First-principles data

compound, symmetry, system, method, remark, result, experimental value
ZrTa3V8, P3m1, "neutral V vacancy (site 1 of 4), 36-atom cell", WC, -, density of states within about 0.4 eV of the Fermi level 1.225 states/eV per atom, -
Nb₂VC₂, "C2/m, no. 12", -, PET-MAD-S 1.6 (machine-learned potential), without LO-TO splitting, highest zone-center phonon frequency 701 cm⁻¹, -
ordered KPbAs₀.₅Sb₀.₅, "P3m1, no. 156", -, PBEsol, -, elastic constant C13 14.08 GPa; elastic constant C33 26.34 GPa; elastic constant C44 12.88 GPa; Poisson's ratio (Hill average) 0.263; longitudinal speed of sound in a polycrystal 2.618 km/s; transverse speed of sound in a polycrystal 1.485 km/s, -
AgSnBi, "R3̄m, no. 166", "point defect Agᵢ (q = 0), 24-atom supercell", HISS, -, density of states within about 0.4 eV of the Fermi level 0.228 states/eV per atom, -
La₂Sc₂Bi₂P, "I4/mmm, no. 139", "point defect P_Bi (q = 0), 35-atom supercell, referenced to the pure elements", PET-OMat-S (machine-learned potential), -, formation energy 0.0 eV, -
fergusonite YNbO4, C2/c, "Ba substituting for Nb, 1 in 4", PBEsol, doubtful, calculated widest gap near the Fermi level 2.529 eV; calculated gap between filled and empty levels 0.517 eV, "undoped YNbO4 (monoclinic fergusonite, C2/c): band gap = 4.55 eV (powder, UV-vis diffuse reflectance)"
Hf4Cr3C2N5, R3m, -, TASK, -, density of states within about 0.4 eV of the Fermi level 0.348 states/eV per atom; spin polarisation near the Fermi level 53.95 %; largest spin moment on one atom 3.165 μB, -
ordered Mg₀.₄Cd₀.₃Hg₀.₃S₀.₂Se₀.₈, "Pm, no. 6", -, M06-SX, -, calculated band gap 1.5 eV, -
PtCu3, P63/mmc, "(0001) surface, 10.6 Å film", r²SCAN+SOC, -, calculated band gap 0.0 eV, "bulk PtCu3 (disordered fcc (A1), Fm-3m): band gap = 0 eV (metallic, no gap)"
YLuO3, R3c, "(11-20) surface, 8.5 Å film", r²SCAN+D3(BJ), -, electron affinity 2.1 eV, -
Sc6RuCo, I4/mmm, "(100) surface, 6.7 Å film", HSE06, -, density of states within about 0.2 eV of the Fermi level 0.554 states/eV per atom; spin polarisation near the Fermi level 40.92 %; largest spin moment on one atom 1.659 μB, -
HfZrTi₄N₆, "P3m1, no. 156", "point defect Hf_Ti (q = 0) (site 1 of 4), 48-atom supercell, referenced to the pure elements", r²SCAN+SOC, doubtful: it includes the strain energy of another functional's geometry, formation energy 0.1 eV, -
B2 VRu, Pm-3m, "Pb substituting for Ru, 1 in 16", SOGGA11, doubtful: it includes the strain energy of another functional's geometry, substitution energy 2.5 eV, -
YCo2In, Pmma, "(001) surface, 14.1 Å film", HISS, doubtful, work function 4.3 eV, -
Pd₂Se₃, "Pbcn, no. 60", -, r²SCAN+SOC, -, density of states within about 0.4 eV of the Fermi level 0.507 states/eV per atom, -
Ti₂AgAu₃, "Imma, no. 74", -, OFR2, doubtful: it includes the strain energy of another functional's geometry, formation energy -0.3 eV per atom, -
LuFeNO, "P4/mmm, no. 123", -, PBEsol+DMFT, -, largest lasting moment of a d shell in the paramagnet 3.815 μB; largest instantaneous moment of a d shell 3.845 μB, -
PbSnO₃(112̄0) surface, "R3̄c, no. 167", 5.8 Å thick film, HISS, -, ionization potential 6.5 eV, -
A15 Nb₃Sn, -, "point defect Au_Sn, sublattice concentration 1/8", MACE-MPA-0 (machine-learned potential), -, substitution energy 0.6 eV, -
Sc₂SbS(0 0 1) surface, "Pnma, no. 62", 6.5 Å thick film, PET-MAD-S 1.6 (machine-learned potential), -, surface energy 1.4 J/m², -
ordered Hf₀.₂₅Zr₀.₇₅NiGe, "Pm, no. 6", -, PBEsol, -, formation energy -0.9 eV per atom, -
TiNbWAl₅, "P4/mmm, no. 123", "point defect Ta_W, sublattice concentration 1/4", OFR2, doubtful: it includes the strain energy of another functional's geometry, substitution energy -1.0 eV, -
NaTmS₂, "R3̄m, no. 166", -, PBEsol+SOC, -, "density of states within about 0.4 eV of the Fermi level 1.556 states/eV per atom; largest spin moment on one atom 1.488 μB; largest orbital moment on one atom, in size 2.557 μB", -
CaNi₄Au₈, "C2/m, no. 12", "point defect Auᵢ (q = 0), 26-atom supercell, referenced to the pure elements", HSE06, doubtful: it includes the strain energy of another functional's geometry, formation energy 2.3 eV, -
Zr₂FeIn(1 1 0) surface, "P4/mmm, no. 123", 4.4 Å thick film, PBEsol, -, surface energy 1.5 J/m², -
BaPdO₃, "C2/m, no. 12", -, HSE06, -, formation energy -1.5 eV per atom, -
ordered In₀.₅Al₀.₅As₀.₂₅Sb₀.₇₅(112̄0) surface, "P3m1, no. 156", 6.6 Å thick film, LDA, -, electron affinity 4.4 eV, -
MgScPtAu(1 1 0) surface, "F4̄3m, no. 216", 9.2 Å thick film, MS0, -, calculated band gap 0.0 eV, -
FeCo₄Ni₇(0 0 1) surface, "P1̄, no. 2", 12.0 Å thick film, HSE06, -, net magnetic moment 1.4 μB per atom, -
Hf₂CN(1 0 0) surface, "P4/nmm, no. 129", 4.8 Å thick film, PET-OMAD-S (machine-learned potential), -, surface energy 3.5 J/m², -
Sr₂Au₄ZnSi₃, "P4̄m2, no. 115", "point defect Si_Au (q = 0) (site 1 of 3), 30-atom supercell", r²SCAN+D3(BJ), -, density of states within about 0.4 eV of the Fermi level 0.357 states/eV per atom, -
Zr₃Pd₂Zn₇, "C2/m, no. 12", "point defect W_Zr (15-fold site), sublattice concentration 1/9", optB88-vdW, doubtful: it includes the strain energy of another functional's geometry, substitution energy 1.4 eV, -